- Sc₂InN₃ (space group #139), (110) slab, 4.5 Å thick film: DFT-LDA electron affinity (EA) 3.18 eV
- CoSbO₄ (space group #74), (110) slab, 6.3 Å thick film: HSE03 electron affinity (EA) 4.61 eV
- half-Heusler ZrPdSn, (110) slab, 4.5 Å thick film: HSE06@PBE electron affinity (EA) 3.49 eV
- In₃PAsSb (space group #8), (010) slab, 8.9 Å thick film: HSE electron affinity (EA) 3.64 eV
- orthorhombic GeS (space group #62), two-dimensional crystal, 3L: rVV10 electron affinity (EA) 3.61 eV; vs expt.: GeS (Pnma): electron affinity 4.11 eV (photoemission ionisation energy minus band gap)
- WTe2, sheet: HSE06+D3(BJ)-ATM electron affinity (EA) 3.32 eV
- ScSbSe₂Te (space group #160), two-dimensional crystal, 1L nanosheet: PBE+D3(BJ) (remark: doubtful) electron affinity (EA) 4.63 eV
- ordered Mg₀.₅Zn₀.₅S₀.₇₅Se₀.₂₅ (space group #156), (112̄0) slab, 7.9 Å thick film: optB88-vdW electron affinity (EA) 3.31 eV